Computed values

| Formula | Space group | System | Functional | Remark | Result | lab value |
|---|---|---|---|---|---|---|
| Ti4CN3 | No. 65 | - | GGA-PBEsol | - | atomic volume 9.4 Å³/atom | - |
| B-phase VO2 | - | - | GGA-PBE | - | atomic volume 11.4 Å³/atom | volume 11.42 Å³/atom (diffraction) |
| ordered Li3P0.5As0.5 | No. 187 | - | optB86b-vdW | - | atomic volume 15.3 Å³/atom | - |
| Pb2ZrHfSe6 | No. 8 | - | GGA-PBE | - | E_f -0.86 eV atom⁻¹ | - |
| HfNb2TiO8 | Pm | at 2 GPa | GGA-PBEsol | - | calculated energy band gap 0.00 eV | - |
| zinc-blende GeC | F-43m | -0.75% biaxial strain in the (110) plane | GGA-PBEsol | - | lowest optical-branch frequency at the BZ center (negative for an imaginary mode) 664.8 cm⁻¹; average high-frequency dielectric constant 7.875; orientationally averaged refractive index in the long-wavelength limit 2.806 | - |
| Li6CS | No. 187 | -1.5% (0001) biaxial strain | PET-OMat-S (machine-learned potential) | - | energy relative to the unstrained structure 2.129 meV atom⁻¹; average in-plane stress (tensile positive) -1.907 GPa | - |
| ordered ZnSe0.5Te0.5 | No. 160 | - | GGA-PBEsol | - | atomic volume 25.2 Å³/atom | - |
| W | Fm-3m | - | GGA-PBEsol | - | average DOS within approximately ±0.2 eV of the Fermi level 1.262 states/eV per atom; Fermi-surface average of vF 4.912 10⁵ m/s | - |
| NbP | Fm-3m | - | GGA-PBEsol | - | bulk modulus 186 GPa | NbP (I41md): bulk modulus 207 GPa (synchrotron XRD in a diamond anvil cell) |
| Te | No. 221 | -3.6% (001) biaxial strain | DFT-LDA | doubtful | electronic DOS g(EF) 0.567 states/eV per atom; Fermi-surface average of vF 15.03 10⁵ m/s | - |
| Cs2HgSe2 | Pbam | - | r²SCAN | - | average electron effective mass 0.48 m₀ | - |
| CoNi2Ge6 | No. 71 | lattice parameters set to CoNi2Si6 values | vdW-DF-cx | - | average DOS within approximately ±0.2 eV of the Fermi level 0.242 states/eV per atom | - |
| ScZrCu2 | No. 6 | - | GGA-PBEsol | - | E_f -0.19 eV atom⁻¹ | - |
| TiO2 | No. 137 | pressurized to 16 GPa | HSE | - | calculated energy band gap 3.96 eV | TiO2 (TiO2(B)): band gap 3.0 eV (n-type) |
| InGa4P2Sb3 | No. 160 | - | r2SCAN+rVV10 | doubtful: it includes the strain energy of another functional's geometry | E_f -0.25 eV atom⁻¹ | - |
| Na3ScF6 | No. 225 | lattice parameters set to Na3AlF6 values | SCAN | - | calculated smallest direct gap 7.080 eV | - |
| Ta3VC4 | No. 221 | lattice parameters set to Hf3VC4 values | WC | - | average DOS within approximately ±0.2 eV of the Fermi level 0.483 states/eV per atom | - |
| In10GaSn | No. 5 | +2.4% (001) biaxial strain | GGA-PBE | - | atomic volume 27.2 Å³/atom | - |
| marcasite FeS2 | Pnnm | +3% biaxial strain in the (001) plane | GGA-PBE | doubtful | average high-frequency dielectric constant 22.89; orientationally averaged refractive index in the long-wavelength limit 4.785 | unstrained FeS2 (Pa-3): electronic permittivity 21.32 (infrared reflectivity oscillator fit), refractive index 2.6 (at 550 nm) |
| thortveitite (Sc2Si2O7) | No. 12 | - | GGA-PBEsol | - | bulk modulus 167 GPa | - |
| Co3PdNi2 | No. 156 | - | EAM (force field) | without LO-TO splitting | highest-frequency Γ mode without LO–TO splitting 306 cm⁻¹ | - |
| Se | No. 51 | - | PET-MAD-S 1.6 (machine-learned potential) | doubtful: it relaxed to a cell whose proportions differ from the given one's by over 8% | atomic volume 25.0 Å³/atom | Se (P21/c): volume 30.13 Å³/atom (diffraction) |
| YNi2B2C | No. 139 | under uniaxial strain of -2% in the [001] direction | GGA-PBEsol | doubtful | uniaxial stress (tension positive) -3.805 GPa | - |